compound  symmetry  case  method  remark  result  lab value
Mg2LaS3  P-3m1  -  r²SCAN  -  density ρ 3.875 g/cc; mean NN distance 2.676 angstrom; lattice parameter a 3.792 angstrom; lattice parameter c 9.762 angstrom; average distance from the Mg site to its 6 nearest neighbors 2.632 angstrom  -
Sc2GaAl2N5  I-4m2  -  PBEsol  without LO-TO splitting  highest Γ-point phonon frequency 749 cm-1  -
IrCuPt4  I422  on the lattice of IrCuAl4  PBEsol  -  DOS near EF (about ±0.2 eV) 1.159 states/eV per atom; unscreened plasma energy averaged over polarisation directions 3.479 eV; Drude plasma frequency for light polarized in the basal plane 2.853 eV; c-axis Drude plasma frequency 4.475 eV; direction-averaged ρλ 12.57 10⁻¹⁶ Ω m²; basal-plane ρλ 18.16 10⁻¹⁶ Ω m²  -
Zr2SrBaO6  Imm2, #44  fixed BaSrPb2O6 cell  HSE06  without LO-TO splitting  highest Γ-point phonon frequency 753 cm-1  -
InAuTi  F-43m, #216  -  PBEsol  -  bulk modulus K 119 GPa  -
FeGaLa2O6  R-3, #148  -  SevenNet-l3i5 (machine-learned potential)  not the ground state  softest optical mode frequency at q = 0 (negative if unstable) 20.70 cm-1  -
Mn2P  I4/mcm, #140  -  HSE06  -  V/N 10 A^3/atom  Mn2P (P-62m): volume = 12.26 Å³/atom (diffraction)
Co2MoTa  Cmmm, #65  -  PBEsol  -  V/N 13 A^3/atom  -
delta′-Ti2N  I41/amd, #141  -  LDA  -  DOS near EF (about ±0.2 eV) 0.400 states/eV per atom  -
ordered VW0.5Mo0.5  Fm-3m, #225  under 1.5 GPa  LDA  without LO-TO splitting  highest Γ-point phonon frequency 302 cm-1  -
CdCaF4  P4/mmm, #123  -  HISS+SOC  -  excess enthalpy over a mechanical mixture of Fm-3m CaF2 and Fm-3m CdF2 1.923 meV/atom  -
GeV2C2Sn  P3m1  -  r²SCAN  -  DOS near EF (about ±0.2 eV) 0.719 states/eV per atom; spin polarisation near the Fermi level 69.69 %; largest on-site spin moment 1.781 μ_B  -
SnCdBr6  R-3, #148  -  HSE06  -  single-crystal elastic constant C13 16.07 GPa; single-crystal elastic constant C33 47.13 GPa; single-crystal elastic constant C44 12.50 GPa; VRH Poisson's ratio 0.271; longitudinal wave speed cL in a polycrystal 2.694 km s⁻¹; transverse elastic wave velocity in the polycrystal 1.511 km s⁻¹  -
Cd2PbSSe2  P3m1, #156  -  r²SCAN  without LO-TO splitting  highest Γ-point phonon frequency 221 cm-1  -
TaRb2FrO4  I-42m, #121  (001) in-plane biaxial strain of -1%  r²SCAN  -  lattice parameter a 6.760 angstrom; lattice parameter c 8.335 angstrom; density ρ 5.571 g/cc; mean NN distance 2.273 angstrom; shortest Rb–neighbor distance in the first coordination shell 2.741 angstrom; longest Rb bond length in the first coordination shell 2.741 angstrom  -
AcInSe2  R-3m  -  PBEsol  -  heat of formation -1.3 eV atom⁻¹  -